crystal	space group	theory	remark	energy of formation [eV/atom]	experiment
Rh3Al5	P-6m2	PBEsol	-	-0.58	-
PdAg	Pm-3m	HSE06	doubtful: it includes the strain energy of another functional's geometry	-0.09	-
LuAgO	P4/nmm	HSE06	-	-2.07	-
SnSe2	Fd-3m	r²SCAN+D3(BJ)	-	-0.44	SnSe2 (P-3m1): formation enthalpy -0.43 eV/atom (298 K, thermochemical tables)
NaBaCaAgBr6	R3	PET-OMat-S (machine-learned potential)	-	-1.76	-
NbAgIn2	P4/mmm	r²SCAN+SOC	-	-0.03	-
Ca4Mg	I4/m	PBEsol	-	-0.02	-
MoCu3	P4/mmm	r²SCAN	-	0.13	-
ordered Ga0.5Al0.5Sb	P-4m2	HSE06	doubtful: it includes the strain energy of another functional's geometry	-0.26	-
ZrSSe	P-3m1	optB88-vdW	doubtful: it includes the strain energy of another functional's geometry	-1.59	-
HfTaGaC	P-3m1	PBEsol	-	-0.70	-
Ti2CuAl	P4/mmm	PBEsol	-	-0.25	-
SbInSe2Te	Cm	HSE06+D3(BJ)	-	-0.39	-
Lu4Si3GeO14	Pm	MACE-MPA-0 (machine-learned potential)	-	-3.26	-
Mg3W2N6	I4/mmm	HSE06	-	-0.39	-
IrSb2	Fm-3m	LDA	-	-0.06	-